First-principles data

Ti₃VCN₃ [P4mm]; PBEsol; C33: 637.5 GPa; C44: 175.1 GPa; ν_VRH: 0.228; longitudinal wave velocity of the polycrystalline aggregate: 10.04 km/s; polycrystalline transverse sound velocity: 5.960 km/s; Debye temperature from elastic constants: 937.3 K
tetragonal rutile SnO₂, at p = 8 GPa; PBEsol; C33: 449.3 GPa; C44: 94.45 GPa; ν_VRH: 0.368 [lab value: SnO2 (P42/mnm) at ambient pressure: C44 103.1 GPa (single crystal, 300 K), Poisson's ratio 0.29 (single crystal, Voigt-Reuss-Hill average of ultrasonic elastic constants); SnO2 (cassiterite (rutile structure), P42/mnm) at ambient pressure: C33 449.6 GPa (298 K)]